First-principles data

Compound	Space group	Case	Functional	Calculated band gap [eV]	measured
MgCd3Zn2S6	-	(10-10)-oriented slab, thickness ≈ 12 Å, indexed as {11-20} in the underlying hexagonal cell	r2SCAN	2.66	-
MgAl2Te4	C2	-	r2SCAN	2.66	-
CoCrP2	P21/m	(001) surface, 5.8 Å film	HSE06	0.00	-
Sr2AgO2Br	R-3m	(11-20) surface, 4.0 Å film	WC	2.61	-
FePd2Cu	-	(100)-oriented slab, approximately 8 Å in thickness, {110}-oriented in the parent tetragonal frame, silver in place of the outermost copper	HISS	0.00	-
PdPtSi2S6	Cm	-	sX-LDA	2.09	-
UPtAl	P-62m	-	PBEsol	0.00	band gap = 0 eV (a metal, no gap)
Ti3Al7	C2/m	(110) surface, 15.0 Å film	LDA	0.00	-
Nb3W4Mo4	C2/m	(100) face, 14.3 Å thick	r2SCAN	0.00	-
Ta2AgAl3	P6_3/mmc	(10-10) face, 13.4 Å thick	r2SCAN+SOC	0.00	-
Au2InSn	-	(11-20) film, about 8 Å thick (on the ordered crystal's own axes), with Al for the outermost In	HSE03	0.00	-
Mg3ZnAl	C2/m	(110) face, 12.5 Å thick	HISS	0.00	-
ZrP2O7 (zirconium diphosphate)	Pnnm	(001) face, 10.9 Å thick	HSE03	4.09	-
In3AlN3P	Cm	(010) face, 10.7 Å thick	r2SCAN	0.60	-
Fe5AlSi4	P4/mmm	(110) face, 7.8 Å thick	HSE06	0.00	-
Sr4Ag	I4/m	(101) surface, 11.2 Å film	HSE12s	0.00	-
FrLuS2	R-3m	(11-20) face, 9.9 Å thick	r2SCAN	2.36	-
MnFeSi	P-62m	(10-10) face, 21.8 Å thick	HSEsol	0.00	-
Au2Zn3	Fdd2	(100) surface, 9.2 Å film	PBEsol	0.00	-
Sr5Mg	P-62m	-	HSE06	0.00	-
CaMgIn	P4/nmm	(001) surface, 16.4 Å film	r2SCAN+SOC	0.00	-
RuRhCoAl	P3m1	-	HISS	0.00	-
Ge6SnSe8	R-3	two-dimensional structure, 2L	HSE06	1.21	-
Hf2CoAu	P2_1/m	(010) face, 6.2 Å thick	r2SCAN	0.00	-